Computed values

| Compound | Space group | Case | Method | Static dielectric constant | expt. |
|---|---|---|---|---|---|
| α-cristobalite germanium dioxide | P41212 | [110] axis strained uniaxially by +1% | PBEsol | 5.7 | unstrained GeO2 (P42/mnm): static permittivity 14.5 (single crystal, in the basal plane, infrared reflectance) |